| Compound | Space group | Method | Result | expt. |
|---|---|---|---|---|
| BiTeCl | P63mc | hybrid DFT (HSE06) | a-axis length 4.267 Å; lattice constant c 13.732 Å | a = 4.245, c = 12.399 Å (hexagonal layered low-pressure phase, single crystal, single-crystal XRD) |
| GaPd | No. 198 | r2SCAN+rVV10 | E$_f$ -0.7 eV/atom | formation enthalpy = -143 kJ/mol (give or take 0.024, by high-temperature direct synthesis calorimetry) |
| titanium aluminum carbide 312 (Ti$_3$AlC$_2$) | No. 194 | r2SCAN+rVV10 | E$_f$ -0.9 eV/atom | - |
| rock-salt rubidium iodide | - | r2SCANh | bulk modulus K 11 GPa | bulk modulus = 10.6 GPa (rocksalt, 293 K) |
| Pt$_3$Ta | No. 11 | MS2 | atomic volume 15 A^3/atom | volume = 15.35 Å³/atom (diffraction) |
| cubic cesium silver bismuth bromide | - | DFT (r2SCAN) | cohesive energy per atom 2.76 eV/atom | - |
| beta-Ag2Te | P21/c | hybrid DFT (HSE06) | atomic volume 23 A^3/atom | volume = 22.61 Å³/atom (diffraction) |
| NaSi$_3$BO$_8$ | No. 2 | vdW-DF-cx | E$_f$ -2.7 eV/atom | - |